{"compound": "WS2", "system": "sheet, +1% biaxial strain in its plane", "method": "Stillinger-Weber (force field)", "lowest optical phonon frequency at Γ (imaginary shown as negative) [1/cm]": 276.4}
{"compound": "O2Sn2Ti5V", "space_group": "Amm2", "system": "at 3 GPa", "method": "PBEsol+DMFT", "calculated E_gap [eV]": 0.00}
{"compound": "CaO3Zn2", "space_group": "P3m1", "system": "at 12 GPa", "method": "GLLB-SC", "calculated Eg (direct) [eV]": 3.217}
{"compound": "Cu3AgO4", "space_group": "P2", "method": "MACE-MPA-0 (machine-learned potential)", "formation energy [eV atom⁻¹]": -0.59}
{"compound": "CaMoF6", "space_group": "R-3m", "method": "SevenNet-0 (machine-learned potential)", "remark": "without LO-TO splitting", "highest-frequency Γ mode without LO–TO splitting [1/cm]": 594}
{"compound": "AuCaLaSSe2", "space_group": "Cmcm", "method": "DFT-HSE06", "calculated E_gap [eV]": 1.93}
{"compound": "Cu5Rh3", "space_group": "I-4m2", "method": "PET-OMat-S (machine-learned potential)", "lowest optical phonon frequency at Γ (imaginary shown as negative) [1/cm]": 100.8}
{"compound": "KSnTe2", "space_group": "I4/mcm", "method": "optB86b-vdW", "DOS near EF (about ±0.2 eV) [states/eV per atom]": 0.319}
{"compound": "Ba3Sc2Bi4", "space_group": "C2/m", "system": "+0.75% biaxial strain in the (100) plane", "method": "DFT-r2SCAN", "effective mass of electrons [m_e]": 1.14}
{"compound": "Co2CuPt2", "space_group": "Imm2", "method": "DFT-r2SCAN", "remark": "doubtful: it includes the strain energy of another functional's geometry", "formation energy [eV atom⁻¹]": -0.02}
{"compound": "AuF6Ta", "space_group": "P42/mcm", "method": "DFT-HSE06", "remark": "without LO-TO splitting", "highest-frequency Γ mode without LO–TO splitting [1/cm]": 695}
{"compound": "NiTi2W3", "space_group": "C2", "system": "at 8 GPa", "method": "HSE12s", "DOS near EF (about ±0.2 eV) [states/eV per atom]": 0.542}
{"compound": "BiS6SbSc2", "space_group": "Cm", "method": "DFT (LDA)", "calculated E_gap [eV]": 1.22}
{"compound": "DyOSn", "space_group": "P4/nmm", "method": "PBEsol+SOC", "remark": "not the ground state", "DOS near EF (about ±0.2 eV) [states/eV per atom]": 2.100, "largest on-site spin moment [μ_B]": 4.622, "maximum magnitude of the site-projected orbital moment [μ_B]": 2.918}
{"compound": "LiNb13O33", "space_group": "C2/m", "system": "+1.5% shear strain between [100] and [010]", "method": "DFT-HSE06", "distance from oxygen to the closest atom in its first coordination shell [angstrom]": 1.747, "maximum first-shell O–neighbour separation r_max [angstrom]": 2.236}
{"compound": "Cu2HfTe3", "space_group": "C2/m", "system": "under uniaxial strain of -1.2% in the [100] direction", "method": "SevenNet-0 (machine-learned potential)", "strain energy per atom [meV atom⁻¹]": 0.505, "uniaxial tensile stress (negative in compression) [GPa]": -0.535}
{"compound": "Mn6BSi2", "space_group": "P-62m", "system": "spins alternating (0001) planes", "method": "SCAN", "DOS near EF (about ±0.2 eV) [states/eV per atom]": 0.497, "electron spin polarization in an energy window around EF [%]": 88.18, "largest on-site spin moment [μ_B]": 3.244, "energy relative to the FM-initialized state [meV per Mn atom]": 24.66}
{"compound": "β-TeO2", "space_group": "Pbca", "system": "+1.6% uniaxial strain along [001]", "method": "HSE06+D3", "maximum first-shell O–neighbour separation r_max [angstrom]": 2.124}
{"compound": "Hg2PbS6Zn3", "space_group": "P1", "method": "AM05", "calculated Eg (direct) [eV]": 1.422}
{"compound": "Cs2PbZn2S4", "space_group": "C2/m", "system": "+1.6% biaxial strain in the (001) plane", "method": "DFT-r2SCAN", "effective mass of electrons [m_e]": 0.51}
{"compound": "CsBiS2", "space_group": "R3m", "method": "GW (G₀W₀@r2SCAN)", "calculated E_gap [eV]": 2.07, "experiment": "CsBiS2 (β, CsSbS2 type, P21/c): band gap = 1.43 eV"}
{"compound": "Cu6GeSi", "space_group": "Pmm2", "system": "under uniaxial strain of -3% in the [100] direction", "method": "rSCAN", "DOS near EF (about ±0.2 eV) [states/eV per atom]": 0.264}
{"compound": "tetradymite-type Bi2SeTe2", "space_group": "R-3m", "system": "under uniaxial strain of +4.5% in the [11-20] direction", "method": "PET-MAD-S 1.6+D3(BJ) (machine-learned potential)", "strain energy per atom [meV atom⁻¹]": 8.200, "uniaxial tensile stress (negative in compression) [GPa]": 1.740}
{"compound": "cubic CaSiO3 perovskite", "space_group": "Pm-3m", "system": "-2.25% biaxial strain in the (001) plane", "method": "SevenNet-0 (machine-learned potential)", "mean atomic volume [Å³/atom]": 9.1, "experiment": "unstrained CaSiO3 (P-1): volume = 13.26 Å³/atom (diffraction)"}
{"compound": "Pt8Rh", "space_group": "I4/mmm", "method": "DFT-HSE06", "formation energy [eV atom⁻¹]": 0.00}
{"compound": "Cd2InNaS4", "space_group": "Amm2", "method": "DFT-PBEsol", "mean atomic volume [Å³/atom]": 25.5}
{"compound": "Ca2Cu4Ga3Mg", "space_group": "P-4m2", "method": "PET-OMat-S (machine-learned potential)", "remark": "without LO-TO splitting", "highest-frequency Γ mode without LO–TO splitting [1/cm]": 248}
{"compound": "Co3CuNi4", "space_group": "P4/mmm", "method": "DFT-PBEsol", "formation energy [eV atom⁻¹]": 0.01}
{"compound": "Lu2MoWN6", "space_group": "R3", "method": "PET-OMat-S (machine-learned potential)", "formation energy [eV atom⁻¹]": -1.02}
{"compound": "CdO6SnZn3", "space_group": "R3m", "system": "+2.25% shear, axes [1-100] and [0001]", "method": "WC", "strain energy per atom [meV atom⁻¹]": 0.602, "shear stress [GPa]": 0.685}
{"compound": "Al3Co4Ti2", "space_group": "P-3m1", "method": "HSEsol", "mean atomic volume [Å³/atom]": 12.7}
{"compound": "AuCo4Cu5Hf6", "space_group": "Amm2", "system": "under uniaxial strain of -0.8% in the [001] direction", "method": "DFT-r2SCAN", "calculated E_gap [eV]": 0.00}